First-principles data

With MACE-MPA-0 (machine-learned potential), we obtain for Ni2CuAl (I4/mmm) an E_form of -0.4 eV atom⁻¹. In experiments on Ni2CuAl (alloy, Pm-3m), the formation enthalpy is -155.6 kJ/mol (high-temperature direct reaction calorimetry).
With r²SCAN, we obtain for tetragonal BaIn2Sb (P4mm) an electronic DOS in a window of about ±0.4 eV centered on the Fermi energy of 0.256 states/eV per atom.
Calculations on Co substituting for Mg in Mg2C (Fm-3m) (1 in 32) with N12 (remark: doubtful: the moment doesn't fit the electron count, so bands are partly filled on this k-mesh) yield a total spin magnetic moment of the cell of 2.844 Bohr magnetons and a largest on-site spin moment of 1.772 Bohr magnetons.
Calculations on a neutral vacant Ca site (VCa) in tetragonal Ca2AgCu4As3 (P-4m2) (30-atom supercell) with optPBE-vdW yield an electronic DOS in a window of about ±0.4 eV centered on the Fermi energy of 0.304 states/eV per atom.